Experiment gives Al0.5Ga1.5O3 (alloy, monoclinic beta, C2/m) a band gap of 5.15 eV (film, XPS energy loss onset). LDA gives gallium aluminum oxide (Ga3AlO6) in Cm, monoclinic a calculated VBM–CBM gap of 2.61 eV.

PBE gives a neutral Nb-on-Ta antisite defect (Nb_{Ta}) in tantalum niobium nitride (TaNbN2) in Pmm2, orthorhombic (32-atom simulation cell, with respect to the elemental phases) a defect formation energy of -0.04 eV.

WC gives sodium cobalt fluoride (NaCoF4) in Cmmm, orthorhombic a highest spin magnetic moment among all atomic sites of 3.089 Bohr magnetons.

When bulk TlIn (phase not stated) is measured, the band gap is 0 eV (a metal, no gap). PW91 predicts that a (110)-oriented surface of Tl-In compound TlIn in Imma, orthorhombic (5.6-Å-thick slab) has a calculated VBM–CBM gap of 0.00 eV.

revPBE gives a (010)-oriented surface of GeSc2SeTe3 in Imm2, orthorhombic (8.8-Å-thick slab) (remark: doubtful: it includes the strain energy of another functional's geometry) an E_surf of 0.21 J m-2.

optB88-vdW predicts that a 2D form of tungsten molybdenum selenide (WMoSe4) in Pmmn, orthorhombic (1-layer slab) has a conduction band minimum below the vacuum level of 3.84 eV.

WC gives a thin (001)-oriented layer of Au-Cu compound AuCu5 (~13 Å thick ({111} of the parent cubic lattice), outermost Cu replaced by Zn) (remark: doubtful) a N(E) within ~0.2 eV of EF of 0.360 states/eV per atom.

RPBE predicts that a (111)-oriented surface of Si-I (9.5-Å-thick slab passivated with hydrogen) has an ionisation energy of 4.85 eV.

PET-OMat-S+D3(BJ) (machine-learned potential) gives a 2D form of Sn3SSe5 in R3, rhombohedral (1-layer slab) a cleavage energy of 0.36 J m-2.

PBE gives W substituting for Nb in TaNbC2 in P-6m2 (1 in 8) a ΔE_sub of 1.16 eV.

PBEsol gives lanthanum iridium germanide (LaIrGe3) in I4mm, tetragonal (remark: doubtful: it includes the strain energy of another functional's geometry) an E_form of -0.77 eV/atom.

GFN1-xTB (tight binding) predicts that a neutral S monovacancy (V_{S}) (site 7 of 7) in W4S7Te in P3m1, trigonal (36-atom supercell) has a calculated largest spacing between adjacent energy levels near the Fermi level of 0.480 eV and a calculated HOMO-LUMO energy gap ΔEHL of 0.480 eV.

PBEsol gives a (11-20)-oriented surface of gallium aluminum antimonide (GaAlSb2) in P3m1, trigonal (4.3-Å-thick slab) an average nearest-neighbor distance of 2.609 Å, a film thickness t from the outermost nuclear positions of 2.774 Å and a shortest interatomic contact of 2.596 Å.

r2SCAN predicts that a (001)-oriented surface of Ta-Mo compound Ta6Mo in C2/m, monoclinic (7.2-Å-thick slab) has a vacuum work function of 3.76 eV.

PBEsol gives Ti substituting for Ga (site 3 of 3) in GaAlAs2 in P3m1 (1 in 9) a highest spin magnetic moment among all atomic sites of 0.611 Bohr magnetons.

PBEsol predicts that tin indium selenide (Sn2In2Se5) in Cm, monoclinic has a cell volume per atom of 26.1 A^3/atom.

PBEsol predicts that the Gd-Y-Pt-Bi compound GdYPt2Bi2 in R3m, rhombohedral has a cell length a of 4.713 Å and a unit-cell parameter c of 23.10 Å.

PBE+D3(BJ) predicts that a (110)-oriented surface of 3C-SiC (4.6-Å-thick slab passivated with hydrogen) has a conduction band minimum below the vacuum level of 2.55 eV.

PBEsol gives strontium hafnium titanium oxide (Sr2HfTiO6) in Fm-3m, cubic an average high-frequency dielectric constant of 5.225, a zero-frequency electronic refractive index (directional average) of 2.286 and a birefringence Δn (ne − no) of 0.000.

PBEsol+D3(BJ) gives the (11-20) surface of Zn3SSe2 in P3m1 (8.0 Å film) (remark: doubtful: it includes the strain energy of another functional's geometry) an E_surf of 0.72 J m-2.

EAM (force field) predicts that the W-Mo compound WMo6 in R-3, rhombohedral has a min. optical phonon freq. at Γ (imag. as negative) of 130.6 cm^-1.

SevenNet-l3i5 (machine-learned potential) predicts that HgZnSeS in R3m, rhombohedral has a bulk modulus of 49 GPa.

PBEsol predicts that scandium tantalum boride (ScTaB2) in Pmn2_1, orthorhombic has an E_form of -0.67 eV/atom.

PBEsol gives Sb at the Zr position (Sb_{Zr}) in ZrSiO4 in Imm2, orthorhombic ((110) biaxial strain ε∥ = -1.5% (ordered-cell indexing), 25% Sb) a total magnetization of the cell of 1 Bohr magnetons and a highest spin magnetic moment among all atomic sites of 0.196 Bohr magnetons.